DFT results

At the r2SCAN level, GaBa3N3 (#176) shows an electronic permittivity of 6.81, an ionic permittivity of 12.2, a refractive index of 2.61, a birefringence of 0.549, a reflectance below the gap of 0.199 and an electronic polarisability of 25.2 Å³ per formula unit.

As measured, MgMoO4 (C2/m) has a refractive index of 1.83 (powder, at 589 nm, middle principal value, grain immersion in white light). According to HSE06, beta-magnesium molybdate has an electronic permittivity of 3.08, a refractive index of 1.75, a birefringence of 0.024, a reflectance below the gap of 0.075 and an electronic polarisability of 7.85 Å³ per formula unit.

According to r2SCAN, V2CaSr2O8 (#166) (remark: has imaginary modes) has an electronic permittivity of 3.62, a refractive index of 1.90, a birefringence of 0.012, a reflectance below the gap of 0.097, an electronic polarisability of 19.9 Å³ per formula unit and a highest polar longitudinal frequency of 1016 cm-1.

At the HSE06 level, CdBa2Se3 (#62) shows an electronic permittivity of 5.47, a refractive index of 2.34, a birefringence of 0.030, a reflectance below the gap of 0.161 and an electronic polarisability of 26.6 Å³ per formula unit.

According to HSE06, BaCo2P2O8 (#147) has an electronic permittivity of 2.60, a refractive index of 1.61, a birefringence of 0.004, a reflectance below the gap of 0.055 and an electronic polarisability of 16.6 Å³ per formula unit.

At the r²SCAN and HSE06 level, cesium ozonide (#14) shows an electronic permittivity of 2.43, an ionic permittivity of 3.69, a refractive index of 1.56, a birefringence of 0.217, a reflectance below the gap of 0.048 and an electronic polarisability of 6.31 Å³ per formula unit.

According to HSE06, MnCrSbF6 (C2/c) has an electronic permittivity of 2.61, a refractive index of 1.62, a birefringence of 0.087, a reflectance below the gap of 0.055 and an electronic polarisability of 12.2 Å³ per formula unit.

At the HSE06 level, K2Co(SeO4)2·2H2O (#2) shows an electronic permittivity of 2.52, a refractive index of 1.59, a birefringence of 0.095, a reflectance below the gap of 0.051 and an electronic polarisability of 19.1 Å³ per formula unit.

According to HSE06, YAuO3 (P21/m) has an electronic permittivity of 5.19, a refractive index of 2.28, a birefringence of 0.429, a reflectance below the gap of 0.152 and an electronic polarisability of 8.91 Å³ per formula unit.

At the r²SCAN and r²SCAN+rVV10 level, H6O2ZrF6 (#15) shows an electronic permittivity of 2.25, an ionic permittivity of 5.38, a refractive index of 1.50, a birefringence of 0.051, a reflectance below the gap of 0.040 and an electronic polarisability of 9.48 Å³ per formula unit.

At the r²SCAN and r²SCAN+rVV10 level, ZrP2O6F2 (#164) shows an electronic permittivity of 2.72, an ionic permittivity of 4.53, a refractive index of 1.65, a birefringence of 0.144, a reflectance below the gap of 0.060 and an electronic polarisability of 12.8 Å³ per formula unit.

When CsCl (Fm-3m) is measured, the refractive index is 1.534 (B1, at 589 nm, high-temperature form). When CsCl (Pm-3m) is measured, the electronic permittivity is 2.6. At the r²SCAN and r²SCAN+rVV10 level, rocksalt cesium chloride shows an electronic permittivity of 2.37, an ionic permittivity of 2.68, a refractive index of 1.54, a birefringence of 0.000, a reflectance below the gap of 0.045 and an electronic polarisability of 6.20 Å³ per formula unit.

According to r2SCAN, ZnTa2O6 (P42/mnm) has an electronic permittivity of 5.10, an ionic permittivity of 34.2, a refractive index of 2.26, a birefringence of 0.079, a reflectance below the gap of 0.149 and an electronic polarisability of 14.2 Å³ per formula unit.

According to r2SCAN, β-hafnium oxide phosphate has an electronic permittivity of 3.17, an ionic permittivity of 6.75, a refractive index of 1.78, a birefringence of 0.123, a reflectance below the gap of 0.079 and an electronic polarisability of 17.0 Å³ per formula unit.

According to HSE06, ScYCF2 (#156) has an electronic permittivity of 5.82, a refractive index of 2.41, a birefringence of 0.640, a reflectance below the gap of 0.171 and an electronic polarisability of 9.79 Å³ per formula unit.

At the r²SCAN and r²SCAN+rVV10 level, Ga3AsSe3 (#8) shows an electronic permittivity of 7.95, an ionic permittivity of 3.25, a refractive index of 2.82, a birefringence of 0.061, a reflectance below the gap of 0.227 and an electronic polarisability of 28.1 Å³ per formula unit.

At the r²SCAN and HSE06 level, RuGd2O6 (#15) shows an electronic permittivity of 4.80, an ionic permittivity of 13.6, a refractive index of 2.19, a birefringence of 0.129, a reflectance below the gap of 0.139 and an electronic polarisability of 15.8 Å³ per formula unit.

Experimentally, CeNbO4 (C2/c) has an electronic permittivity of 4.38 (polycrystal, oscillator fit to infrared reflectivity). According to HSE06, CeNbO4 (C2/c) has an electronic permittivity of 4.33, a refractive index of 2.08, a birefringence of 0.111, a reflectance below the gap of 0.123 and an electronic polarisability of 10.3 Å³ per formula unit.

At the r2SCAN level, LuRbO2 (#166) shows an electronic permittivity of 3.54, an ionic permittivity of 10.8, a refractive index of 1.88, a birefringence of 0.102, a reflectance below the gap of 0.094 and an electronic polarisability of 7.11 Å³ per formula unit.

Experiment gives WO3 (P21/c) an electronic permittivity of 5 (300 K), a refractive index of 2.5 (single crystal, 298 K, mean of principal indices, modified Chaulnes method) and a size of the birefringence of 0.42 (single crystal, 298 K, maximum birefringence, modified Chaulnes method). At the HSE06 level, alpha-tungsten trioxide (#129) shows an electronic permittivity of 5.21, a refractive index of 2.28, a birefringence of 0.402, a reflectance below the gap of 0.153 and an electronic polarisability of 7.77 Å³ per formula unit.

At the r²SCAN and r²SCAN+rVV10 level, SiH (#164) shows an electronic permittivity of 5.85, an ionic permittivity of 0.56, a refractive index of 2.42, a birefringence of 0.844, a reflectance below the gap of 0.172 and an electronic polarisability of 4.77 Å³ per formula unit.

At the r²SCAN+U and HSE06 level, GaNiAg2F7 weberite (remark: has imaginary modes) shows an electronic permittivity of 2.48, a refractive index of 1.57, a birefringence of 0.012, a reflectance below the gap of 0.050, an electronic polarisability of 11.3 Å³ per formula unit and a highest polar longitudinal frequency of 585 cm-1.

According to r2SCAN, CrYO4F (#12) has an electronic permittivity of 3.29, an ionic permittivity of 5.10, a refractive index of 1.82, a birefringence of 0.065, a reflectance below the gap of 0.084 and an electronic polarisability of 10.8 Å³ per formula unit.

At the r2SCAN level, MgAlO5P (#14) shows an electronic permittivity of 2.44, an ionic permittivity of 2.95, a refractive index of 1.56, a birefringence of 0.015, a reflectance below the gap of 0.048 and an electronic polarisability of 7.50 Å³ per formula unit.